DFT results

[GFN1-xTB (tight binding)] ordered Si0.5Ge0.5 (space group P3m1, trigonal), -0.5% uniaxial strain parallel to [1-100]: computed smallest direct gap = 1.067 eV
[DFT (r2SCAN)] hexagonal K2CO3: volume = 16.2 Å³/atom [measured: K2CO3 (P21/c): volume 15.71 Å³/atom (diffraction)]
[DFT (PBE)] AlB3N4 (space group R3m, rhombohedral): volume = 7.1 Å³/atom
[PET-OMat-S (machine-learned potential)] Ga3Al3As5Sb (space group P3m1), +2% biaxial strain in the (0001) plane, other dimensions held: energy relative to the unstrained cell = 8.979 meV/atom, mean in-plane stress, positive in tension = 2.734 GPa